{"formula": "CdSn2Se2Te", "sg": "P3m1", "case": "+3% biaxial strain in the (0001) plane, other dimensions held", "xc": "GGA-PBEsol", "strain energy Es [meV atom⁻¹]": 17.67, "mean in-plane stress σ∥ (positive = tensile) [GPa]": 3.374}
{"formula": "SrY2F8", "sg": "No. 12", "case": "under uniaxial strain of -0.5% in the [001] direction", "xc": "HSE", "calculated VBM–CBM gap [eV]": 9.41}
{"formula": "In2Ga3P2As3", "sg": "Imm2", "case": "-2% biaxial strain in the (001) plane", "xc": "PET-MAD-S 1.6 (machine-learned potential)", "remark": "without LO-TO splitting", "maximum zone-center phonon frequency (no LO-TO splitting) [cm⁻¹]": 357}
{"formula": "Sn2Ge2SSe3", "sg": "No. 160", "case": "under uniaxial strain of +1.5% in the [11-20] direction, other dimensions fixed", "xc": "r²SCAN", "calculated VBM–CBM gap [eV]": 0.33}
{"formula": "LaMnAs", "sg": "No. 129", "xc": "vdW-DF-C09", "density of electronic states g(E) within roughly 0.2 eV on either side of the Fermi level [states/eV per atom]": 0.756, "spin polarization near the Fermi level [%]": -57.69, "largest atomic spin magnetic moment [μB]": 1.444}
{"formula": "RbCl2", "sg": "No. 139", "xc": "WC", "remark": "without LO-TO splitting", "maximum zone-center phonon frequency (no LO-TO splitting) [cm⁻¹]": 361}
{"formula": "YHfCu2", "sg": "P4/mmm", "xc": "SevenNet-0 (machine-learned potential)", "K0 [GPa]": 93}
{"formula": "TlAlF4", "sg": "P4/mmm", "xc": "r²SCAN", "atomic volume [Å³/atom]": 14.0, "experiment": "volume = 14.36 Å³/atom (diffraction)"}
{"formula": "Na2YAgI5Br", "sg": "No. 1", "xc": "HSE", "remark": "doubtful", "conduction-band effective mass [m0]": 1.23}
{"formula": "TiZrSnC", "sg": "No. 187", "xc": "HSE", "E_f [eV atom⁻¹]": -0.86}
{"formula": "BeHgZn2S4", "sg": "R3m", "xc": "MACE-MPA-0 (machine-learned potential)", "elastic constant C44 [GPa]": 23.90, "Voigt-Reuss-Hill Poisson ratio ν_VRH": 0.319, "vL (polycrystal) [km s⁻¹]": 4.627, "polycrystalline transverse sound velocity [km s⁻¹]": 2.384, "Debye temperature ΘD from the average sound velocity [K]": 291.5}
{"formula": "Mg5S4Te", "sg": "No. 119", "case": "under biaxial strain of +2% in the (001) plane", "xc": "LDA", "atomic volume [Å³/atom]": 24.4}
{"formula": "BaMn2SbAs", "sg": "No. 107", "xc": "r²SCAN", "remark": "not the ground state; doubtful: it relaxed to a cell whose proportions differ from the given one's by over 8%", "atomic volume [Å³/atom]": 26.4}
{"formula": "CdI2-type silicon disulfide", "xc": "r²SCAN+rVV10", "atomic volume [Å³/atom]": 18.2, "experiment": "SiS2 (I-42d): volume = 21.34 Å³/atom (diffraction)"}
{"formula": "In2AlP2As", "sg": "No. 156", "xc": "PET-OMat-S (machine-learned potential)", "softest optical mode frequency at q = 0 (negative if unstable) [cm⁻¹]": 48.83}
{"formula": "SrIn2Se4", "sg": "No. 97", "xc": "r²SCAN", "hole conductivity effective mass (directional harmonic mean) [m0]": 0.751}